Computed values

DFT (LDA) run on trigonal Ga₃AsSb₂ (P3m1), neutral antisite As on the Sb sublattice (AsSb) (site 1 of 2), biaxially strained by +3% in the (0001) plane ({111} in cubic notation), cell of 24 atoms (remark: doubtful) finished: density of states within about 0.4 eV of the Fermi level = 0.063 states/eV per atom
HSE06@PBE run on orthorhombic Al₅P₃As₂ (Imm2), (100) face, d_slab = 4.0 Å finished: ionization energy = 6.35 eV
optB88-vdW run on CdZnO2 (P3m1), In substituting for Cd, 1 in 9 finished: substitution energy = -0.91 eV
DFT-PBE run on orthorhombic SrCaSi (Pnma) finished: formation energy = -0.45 eV/atom
PET-OMAD-S (machine-learned potential) run on tetragonal ZnCdSe₂ (P4̄m2) finished: volume = 25.1 Å³/atom
vdW-DF2 run on monoclinic LiPS₃ (C2/m), (110) face, d_slab = 11.3 Å (remark: doubtful: it includes the strain energy of another functional's geometry) finished: surface energy = 0.25 J/m2
DFT-PBEsol run on trigonal ScCuS₂ (P3m1), (112̄0) face, d_slab = 3.7 Å finished: mean distance to the nearest neighbour = 2.271 Å, distance between the film's outermost nuclei = 2.409 Å, shortest distance between two atoms = 2.218 Å
DFT-PBE run on Ag, (0001) film, about 12 Å thick finished: density of states within about 0.2 eV of the Fermi level = 0.290 states/eV per atom
DFT-PBEsol run on Cd12S9Te2Se (P31m) (remark: doubtful: the gap is so narrow that the bands may be inverted) finished: mean electron effective mass = 0.08 m_e
DFT-PBE run on orthorhombic Co₄NiPt₂Cu₅ (Pmm2) finished: volume = 12.3 Å³/atom
DFT-r2SCAN run on monoclinic LaY₅Ta₂O₁₄ (C2/m) finished: mean distance from La to its 4 nearest neighbours = 2.449 Å, mean distance from Y to its 4 nearest neighbours = 2.271 Å
r²SCAN+rVV10 run on orthorhombic FeB₄ (Pnnm), (010) face, d_slab = 10.5 Å (remark: doubtful: the cells may be in different spin or electronic states, so their differences needn't come from the stated change) finished: work function = 5.90 eV
DFT-PBEsol run on orthorhombic YScIn₂N₄ (Pmmm), neutral In monovacancy (VIn), cell size N_atoms = 32 (remark: doubtful: the moment doesn't fit the electron count, so bands are partly filled on this k-mesh) finished: net spin moment of the cell = 0.508 μB, largest spin moment on one atom = 0.047 μB
DFT-r2SCAN run on HfVO₄, slab model of the (110) surface, thickness ≈ 7 Å, indexed as {100} in the underlying tetragonal cell, Se substituted for the outermost O (remark: doubtful) finished: net magnetic moment = 0.27 μB/atom
DFT-PBEsol run on orthorhombic MnCoPdNi (Pmm2), (110) face, d_slab = 6.4 Å finished: density of states within about 0.2 eV of the Fermi level = 0.956 states/eV per atom, spin polarisation near the Fermi level = -61.61 %, largest spin moment on one atom = 3.732 μB
PBE+D3(BJ) run on trigonal MoSSe (P3̄m1), 2D sheet, 1-layer-thick film finished: theoretical band gap = 1.68 eV; vs experiment: MoSSe (P3m1): band gap = 1.96 eV (film, 1 layer, 13 K, scanning tunnelling spectroscopy)
SevenNet-l3i5 (machine-learned potential) run on RuNiAl3 (I4mm), (100) surface, 9.2 Å film finished: surface energy = 2.05 J/m2
DFT-r2SCAN run on orthorhombic W₃SiGe₅ (Fmm2), (010) face, d_slab = 14.1 Å finished: work function = 4.37 eV
DFT-PBEsol run on tetragonal VAu₄ (I4/m), (110) face, d_slab = 9.1 Å finished: net magnetic moment = 0.45 μB/atom
HSE06@PBE run on Si2N2O (Cmc21), (110) surface, 18.7 Å film finished: ionization energy = 7.67 eV
SevenNet-l3i5 (machine-learned potential) run on tetragonal Sr₅Ca₃ (I4/mmm) finished: transverse speed of sound in a polycrystal = 1.592 km/s, elastic Debye temperature = 144.2 K
DFT-r2SCAN run on anti-Ruddlesden-Popper Ca₄P₂O finished: theoretical widest gap near the Fermi level = 1.620 eV, theoretical gap between filled and empty levels = 1.620 eV
DFT-PBE run on trigonal AlVC₂ (P3m1), (112̄0) face, d_slab = 5.1 Å finished: mean distance to the nearest neighbour = 1.877 Å, distance between the film's outermost nuclei = 3.738 Å, shortest distance between two atoms = 1.526 Å
WC run on Ta2TiNbB4 (P2/m) finished: density of states within about 0.4 eV of the Fermi level = 0.242 states/eV per atom